Within HSE06, Au4InGa3O8 [P63/mmc] is found to have a calculated band gap of 0.90 eV.

ordered W0.5Mo0.5S2 [P-6, no. 174] was studied in HSE06, where its calculated band gap equals 1.48 eV. Experiment gives W0.5Mo0.5S2 (alloy, P63/mmc) a band gap of 1.4 eV (photoluminescence at ambient conditions).

Within HSE06, K2Al4SnTe8 [C2, no. 5] is found to have a calculated band gap of 2.16 eV.

Mg6SnS8 [Fm-3m, no. 225] was studied in HSE06, where its calculated band gap equals 2.46 eV.

Si3As4 [C2/m, no. 12] was studied in HSE06, where its calculated band gap equals 0.96 eV.

Within HSE06, InSbSe [Pm, no. 6] is found to have a calculated band gap of 1.36 eV.

Within PBEsol, Hf4CN3 [P4/mmm, no. 123] is found to have a calculated band gap of 0.00 eV.

Within SCAN, AlHfNbO6 [P42nm] is found to have a calculated band gap of 2.82 eV.

W2Si3As3Se4 [P-6, no. 174] was studied in HSE06, where its calculated band gap equals 1.26 eV.

SrAuIn4 [Cmcm, no. 63] was studied in r2SCAN, where its calculated band gap equals 0.00 eV.

ordered Cd0.125Zn0.875Se [F-43m, no. 216] was studied in HSE06, where its calculated band gap equals 2.22 eV.

Within r2SCAN+rVV10, Sr6Ca2YO9 [P-31m, no. 162] is found to have a calculated band gap of 0.00 eV.

Rb4Cu6O5 [P-62c, no. 190] was studied in r2SCAN+U, where its calculated band gap equals 1.73 eV.

Within vdW-DF3-opt2, LiNdTe5Se [Pmmn, no. 59] (remark: 4f levels left out) is found to have a calculated band gap of 0.00 eV.

Within HSE06, Cu2CdGeTe2S2 [C2, no. 5] is found to have a calculated band gap of 1.05 eV.

Within DD-r2SCANH with spin-orbit coupling, GaAlSe3 [R3m] is found to have a calculated band gap of 2.55 eV.

ordered Cd0.15Zn0.85O [Pmm2, no. 25] was studied in PBE0, where its calculated band gap equals 2.55 eV.

Within r2SCAN+U, FeGaF6 [R-3, no. 148] is found to have a calculated band gap of 3.93 eV.

FrLuO2 [Pbca] was studied in r2SCAN+rVV10, where its calculated band gap equals 3.28 eV.

Within HSE06, Ba4Ca2YAgHf8O24 [Pm, no. 6] is found to have a calculated band gap of 5.46 eV.

1T-ZrSe2 was studied in DD-r2SCANH with spin-orbit coupling, where its calculated band gap equals 0.75 eV. Experiment gives it a band gap of 1.1 eV (1T).

Within r2SCAN+rVV10, K3NbO4 [P-1, no. 2] is found to have a calculated band gap of 4.24 eV.

Within HSE06, ilmenite-type LiTaO3 [R-3, no. 148] is found to have a calculated band gap of 6.10 eV. In experiments on LiTaO3 (R3c), the band gap is 4.7 eV.

Within r2SCAN+U, LaBiFe2O6 [R3, no. 146] is found to have a calculated band gap of 2.44 eV. Experimentally, LaBiFe2O6 (orthorhombic perovskite, Pnma) has a band gap of 2.17 eV (ceramic, UV-Vis-NIR diffuse reflectance).

Mg3W3Si4O10S6F2 [Cm] was studied in DD-r2SCANH with spin-orbit coupling, where its calculated band gap equals 2.64 eV.

Within HSE06, ZnSi2O5 [Cccm] is found to have a calculated band gap of 6.16 eV.

Within DD-r2SCANH, CoAl(BO3)2 [P2/c, no. 13] is found to have a calculated band gap of 4.50 eV.

RbUSbO6 [P41] was studied in HSE06, where its calculated band gap equals 3.51 eV.

B4CN2 [I41/amd, no. 141] was studied in PBEsol, where its calculated band gap equals 0.00 eV.

CsRb5BaSi8O20 [Pm, no. 6] was studied in HSE06, where its calculated band gap equals 5.94 eV.

Within HSE06+D3, PtSe2 [R-3m, no. 166] is found to have a calculated band gap of 0.32 eV. As measured, PtSe2 (1T, P-3m1) has a band gap of 0.62 eV (film, bilayer, scanning tunneling spectroscopy).

WTeSe [Pnma, no. 62] (ISPIN = 1) was studied in HSE06+D3, where its calculated band gap equals 0.00 eV.